Calculated properties

* Mn3AlC (space group Pm-3m): GGA-PBE magnetic moment 0.77 μB/atom [measured: saturation moment per atom = 0.75 μB (cubic perovskite)]
* rhombohedral GeSe, (11-20)-oriented surface, 3.9 Å thick film: HSE06@PBE ionization potential 5.13 eV [measured: GeSe (orthorhombic (GeS-type, Pnma)): ionisation energy = 5.47 eV (photoemission)]
* rutile MoO2 (space group P42/mnm), (001) surface, 6.7 Å film: r2SCAN meta-GGA mean distance to the nearest neighbour 1.916 Å, distance between the film's outermost nuclei 5.293 Å, shortest distance between two atoms 1.872 Å
* Mg6CuSb (space group Amm2): DFT-LDA density of states within about 0.4 eV of the Fermi level 0.352 states/eV per atom
* Al2AsSb (space group R3m), neutral As-on-Sb antisite, 28-atom cell, from the pure elements: r2SCAN meta-GGA formation energy -0.82 eV
* ordered In<sub>0.5</sub>Ga<sub>0.5</sub>N (space group Pmn2<sub>1</sub>), (100)-oriented surface, 10.2 Å thick film: GGA-PBE surface energy 1.21 J/m2
* TiVGeSi3 (space group C2): PET-MAD-S 1.6 (machine-learned potential) (remark: without LO-TO splitting) highest zone-center phonon 436 cm-1
* ordered PtS<sub>0.5</sub>Se<sub>1.5</sub> (space group Pm), 2D form, 2-layer-thick film: optB88-vdW (remark: doubtful) electron affinity 4.53 eV
* WSTe (space group R3m), sheet, 3 layers: DFT-LDA calculated band gap 0.00 eV
* ordered Hf<sub>0.75</sub>Ti<sub>0.25</sub>Se<sub>2</sub> (space group C2/m): PBE+D3(BJ) (remark: doubtful: the cell's symmetry or starting geometry may have kept it from a lower structure) mean distance to the nearest neighbour 2.616 Å
* TaSiC<sub>2</sub> (space group R3m), neutral Ta vacancy, pure-element reservoirs, 28-atom supercell: GGA-PBE (remark: doubtful: it includes the strain energy of another functional's geometry) formation energy 3.39 eV
* NiPdSi<sub>2</sub> (space group P2<sub>1</sub>/m), neutral Si vacancy (8-fold site), pure-element reservoirs, 32-atom supercell: r2SCAN meta-GGA (remark: doubtful: it includes the strain energy of another functional's geometry) formation energy 1.25 eV